Calculations on a neutral Se interstitial in Zn6S5Se (P3m1) (36-atom cell, from the pure elements) with MACE-MPA-0 (machine-learned potential) yield a defect formation enthalpy ΔH_f of 2.5 eV.
With PET-MAD-S 1.6 (machine-learned potential), we obtain for a Sn_Ge center in Ge1 Si5 (P-1, no. 2) (on 1 of 4 sublattice sites) a substitution energy E_sub of 0.6 eV.
Calculations on zinc-blende SiGe(110) (H-passivated thin film, t = 15.7 Å) with rSCAN yield an ionization potential of 4.6 eV.
With PET-OMat-S (machine-learned potential), we obtain for a Sb_Si center in MnP-type PdSi (on 1 of 16 sublattice sites) a substitution energy E_sub of 0.9 eV.
With DFT-PBE, we obtain for As2 Ni2 Sr1 (I4/mmm, no. 139) a formation energy per atom of -0.7 eV/atom.
Calculations on a sheet of Te2 Zr1 (P-3m1, no. 164) (3 layers thick) with r²SCAN+D3(BJ)+SOC yield a workfunction of 4.9 eV.
With DFT-PBE, we obtain for fcc Ru(001) (9.5 Å thick layer) a surface energy of 3.0 J/m2.
Calculations on Br1 Cl2 Mg6 P3 (R32, no. 155) with DFT-PBEsol yield a B_0 of 49 GPa.
With DFT (r2SCAN), we obtain for Co1 Fe2 Ni1 (Cmcm, no. 63) a computed bandgap energy of 0.0 eV.
With MACE-MPA-0 (machine-learned potential), we obtain for O substituting for N (next to 3 Sc and 3 Y) in YSc2N3 (P-3m1) (1 in 12) a substitution energy E_sub of -3.4 eV.
With PET-OMAD-S+D3(BJ) (machine-learned potential), we obtain for In1 N6 Sc2 Y3 (Cm, no. 8) a volume of 13 Å^3/atom.
With r²SCAN+rVV10, we obtain for Mo1 S4 Ti1 (P-6m2, no. 187) (remark: doubtful) a mean density of states in a window of roughly ±0.4 eV centred on E_F of 0.177 states/eV per atom.
With HSE06@PBE, we obtain for a sheet of B1 N1 (P-6m2, no. 187) (2 layers thick) a computed bandgap energy of 5.7 eV. Experiment gives B1 N1 (P-6m2) an optical gap of 5.83 eV (film, 1 layer, UV-vis absorption).
Calculations on a neutral Ta interstitial in Ba2LaTaO6 (C2/m) (30-atom cell, from the pure elements) with DFT-PBEsol yield a defect formation enthalpy ΔH_f of 7.2 eV.
With DFT (r2SCAN), we obtain for Al1 Ga1 S3 (C2/m, no. 12) (remark: doubtful: it includes the strain energy of another functional's geometry) a formation energy per atom of -1.0 eV/atom.
Calculations on Co1 Ge1 Pt1 Si1 (P2_1, no. 4) with PET-OMat-S (machine-learned potential) yield a Voigt–Reuss–Hill shear modulus of 47.14 GPa and a Hill-averaged Young's modulus of 128.5 GPa.